Computed values

When Bi2 Ge2 S5 in Pnma, #62 is calculated with r2SCAN+rVV10, the net magnetic moment is 0.00 μB/atom.

We ran DFT-HSE06 on Cd2 Cu1 In1 S4 in Cm, #8 and found that its net magnetic moment is 0.00 μB/atom.

When Cu2MnSiS4 in I-4 is calculated with DFT-r2SCAN, the net magnetic moment is 0.00 μB/atom.

When Mn1 Rh1 Sb6 in C2/m, #12 is calculated with DFT-r2SCAN, the net magnetic moment is 0.00 μB/atom.

We ran r2SCAN+rVV10 on Au2 F8 Pb1 in P-1, #2 and found that its net magnetic moment is 0.00 μB/atom.

We ran r2SCAN+rVV10 on In4 Se1 in I4/m, #87 and found that its net magnetic moment is 0.00 μB/atom.

We ran DFT-r2SCAN on In2AlN3 in P63mc and found that its net magnetic moment is 0.00 μB/atom.

When Cd1 In4 P4 Se1 in I-4, #82 is calculated with r2SCAN+rVV10, the net magnetic moment is 0.00 μB/atom.

When Fe1 Ga5 Ir6 in Immm, #71 is calculated with DFT-r2SCAN, the net magnetic moment is 0.37 μB/atom.

When Ag1 Er1 Ge1 in P-62m, #189 is calculated with DFT-r2SCAN (remark: 4f moments left out), the net magnetic moment is 0.00 μB/atom.

We ran DFT-r2SCAN on Sr2MnHfO6 in I4/m and found that its net magnetic moment is 0.00 μB/atom.

When Mo1 O6 V3 in R3, #146 is calculated with DFT-HSE06, the net magnetic moment is 0.00 μB/atom.

When beta-mercuric peroxide is calculated with DFT-HSE06, the net magnetic moment is 0.00 μB/atom.

When Nb2 Se9 in P-1, #2 is calculated with r2SCAN+rVV10, the net magnetic moment is 0.00 μB/atom.

We ran r2SCAN+rVV10 on cubic potassium hexachlorotellurate(IV) in Fm-3m, #225 and found that its net magnetic moment is 0.00 μB/atom.

We ran r2SCANh on Lu2 Mo1 O6 in C2/c, #15 and found that its net magnetic moment is 0.00 μB/atom.

When Bi1 Cr1 O6 Te1 in P-31c, #163 is calculated with DFT-r2SCAN, the net magnetic moment is 0.00 μB/atom.

We ran DFT-r2SCAN on L21 Co<sub>2</sub>HfGa and found that its net magnetic moment is 0.00 μB/atom. In experiments on it, the saturation moment per atom is 0.15 μB.

When Cu2 La2 Sn1 in P4/mbm, #127 is calculated with DFT-r2SCAN, the net magnetic moment is 0.00 μB/atom.

When monoclinic Y<sub>2</sub>MoO<sub>6</sub> is calculated with r2SCAN+U, the net magnetic moment is 0.00 μB/atom.

We ran DFT-r2SCAN on Mn6 Sm1 Sn6 in P6/mmm, #191 (remark: 4f moments left out; the magnetic order is undecided) and found that its net magnetic moment is 1.63 μB/atom. Experimentally, Mn6 Sm1 Sn6 (Immm) has a saturation moment per atom of 1 μB (2 K, magnetization isotherms).

We ran DFT-r2SCAN on inverse spinel diiron nickel tetraoxide in Imma, #74 and found that its net magnetic moment is 0.29 μB/atom. Experimentally, NiFe2O4 (inverse spinel, Fd-3m) has a saturation moment per atom of 0.314 μB (0 K).

We ran r2SCAN+rVV10 on CaSnAs in P4/nmm and found that its net magnetic moment is 0.00 μB/atom.

When C1 Ru3 Zr1 in Pm-3m, #221 is calculated with DFT-r2SCAN, the net magnetic moment is 0.00 μB/atom.